{"formula": "PrScO3", "sg": "Pnma", "xc": "r²SCAN", "volume [A^3/atom]": 13, "measured": "volume = 13.01 Å³/atom (298 K, diffraction)"}
{"formula": "rhombohedral CaZrS3", "sg": "R-3", "xc": "r²SCAN+rVV10", "volume [A^3/atom]": 24}
{"formula": "cubic CmIn31As32", "sg": "P-43m", "xc": "r²SCAN+rVV10", "volume [A^3/atom]": 28}
{"formula": "triclinic PbBi3Ge5O14(AsO4)", "sg": "P1", "xc": "r²SCANh", "volume [A^3/atom]": 15}
{"formula": "rhombohedral CrVO3", "sg": "R-3", "xc": "HSE06", "volume [A^3/atom]": 10}
{"formula": "orthorhombic Cu4Te5S", "sg": "Pmmn", "xc": "r²SCAN", "volume [A^3/atom]": 23}
{"formula": "orthorhombic Ca2AuGe3", "sg": "Fmmm", "xc": "r²SCAN", "volume [A^3/atom]": 23}
{"formula": "hexagonal Gd2TaSnC2", "sg": "P63/mmc", "xc": "r²SCAN", "volume [A^3/atom]": 18}